Calculated properties

crystal; space group; system; functional; calculated band gap Eg [eV]; experiment
In2LiPSe2; Cc; -; DFT-HSE06; 1.96; -
GeNa2O4Zn; Pc; -; DFT-HSE06; 4.56; -
BeS5Zn4; I-4m2; -; DFT-HSE06; 3.81; -
Ba8Bi4O17; Cm; -; DFT-HSE06; 2.17; -
AlGa3N4; Pmn2_1; -; DFT-HSE06; 3.82; Al0.25Ga0.75N (alloy): optical gap = 4.2 eV (film, nanostructure, 10 K, approximate absorption edge, waveguide layer in GaN quantum dot heterostructure, photoluminescence excitation)
Ga15O32RuZn8; R-3m; -; r2SCANh; 2.09; -
Pb2CdTeO6; C2/c; -; DFT-HSE06; 3.21; -
La15Mo8O48Sb; Cm; -; DFT-HSE06; 3.98; -
monticellite (calcium magnesium orthosilicate); Pnma; -; r2SCAN0; 7.75; -
barium thiocyanate; C2/c; -; DFT-HSE06; 5.13; -
CaCd8Mg15Se16Te8; P1; -; HSEsol; 2.75; -
rhenium monosilicide; P2_13; -; DFT-PBEsol; 0.00; band gap = 0 eV (FeSi type, a metal, no gap)
Cs16Cu16PoSe15; Fmm2; -; HSEsol; 2.38; -
Br6Li2Re; R-3; -; DFT-HSE06; 2.73; -
Ca16NO48ScSn14; P-1; non-spin-polarized; r2SCANh; 2.36; -
Sr2PdO3; Immm; -; G0W0 with spin-orbit coupling; 2.16; -
LaMgO6SrTa; Pc; -; DFT-HSE06; 5.82; -
CdLi2S4Sn; Pmn2_1; -; DFT-HSE06; 3.10; band gap = 3.26 eV (powder, diffuse reflectance)
CdMgP4Si2; I-4; -; DD-r2SCANH with spin-orbit coupling; 2.26; -
Ag2S5Sr2Zr; C2/m; -; DFT-HSE06; 1.16; -
AgPSr; P6_3/mmc; -; DFT-HSE06; 0.90; -
Br2Ca2CuO2; I4/mmm; -; r2SCAN+rVV10; 0.71; -
BaBr2F2Pb; P4mm; -; DFT-HSE06; 4.30; -
AuCsSe3Si; C2/m; -; DFT-HSE06; 2.34; -
polonium(IV) oxide; Fm-3m; -; DFT-HSE06; 2.60; -
BaO3Pa; Pm-3m; -; DFT-r2SCAN; 0.29; -
GaGeSc2; Amm2; -; DFT-r2SCAN; 0.00; -
WSe11F72; P-3; -; optB86b-vdW; 4.04; -
Ag2BaS4Sn; I222; -; DD-RSH-CAM with spin-orbit coupling; 1.84; band gap = 1.88 eV (orthorhombic, single crystal)
Cu2Se3SiTeZn; P1; -; DFT-HSE06; 1.79; -
LiNiN; P4/mmm; -; DFT-r2SCAN; 0.00; -
stibioclaudetite (AsO3Sb); P2_1/c; -; DFT-HSE06; 4.54; -